Computed values

crystal	symmetry	system	functional	result	measured
LaKSTe	R3m	-	r2SCAN	lattice parameter a 4.480 Å; c lattice constant 23.36 Å; density 4.143 g/cm³; average nearest-neighbor distance 3.116 Å	-
Pt₃CoCa₂	C2/m	-	PBEsol	lattice parameter a 8.816 Å; cell length b 5.409 Å; c lattice constant 5.160 Å; density 11.55 g/cm³; average nearest-neighbor distance 2.722 Å; β angle of the conventional unit cell 122.2 °	-
Al₂CoY	Cmcm	uniaxially strained by +1.5% along [100]	r2SCAN	lattice parameter a 4.063 Å; cell length b 10.10 Å; c lattice constant 6.910 Å; density 4.726 g/cm³; average nearest-neighbor distance 2.525 Å; shortest bond length from Al to its first coordination sphere 2.449 Å	-
CuRhMo	Imm2	-	PBEsol	lattice parameter a 2.708 Å; cell length b 3.757 Å; c lattice constant 7.886 Å; density 10.86 g/cm³; average nearest-neighbor distance 2.620 Å	-
ordered Hf₀.₅Zr₀.₅S₁.₅Te₀.₅	P3m1	-	rVV10	lattice parameter a 3.756 Å; c lattice constant 12.21 Å; density 5.492 g/cm³; average nearest-neighbor distance 2.636 Å	-
Si₄C₃Ge	I4̄2m	-	r2SCAN	lattice parameter a 4.664 Å; c lattice constant 9.226 Å; density 3.656 g/cm³; average nearest-neighbor distance 1.967 Å	-
Sn₃Ge₃Se₂Te₄	Cm	at 4.5 GPa	r2SCAN+rVV10	lattice parameter a 21.52 Å; cell length b 4.147 Å; c lattice constant 7.292 Å; density 6.713 g/cm³; average nearest-neighbor distance 2.831 Å; shortest bond length from Ge to its first coordination sphere 2.808 Å	-
orthorhombic potassium cyanide	Pmmn	-	HSE06	lattice parameter a 4.236 Å; cell length b 6.175 Å; c lattice constant 5.307 Å; density 1.558 g/cm³; average nearest-neighbor distance 1.736 Å	a = 4.187 Å (45 K, time-of-flight neutron powder diffraction, on the paper's own axes); KCN (cubic, Fm-3m): density = 1.52 g/cm³ (298 K)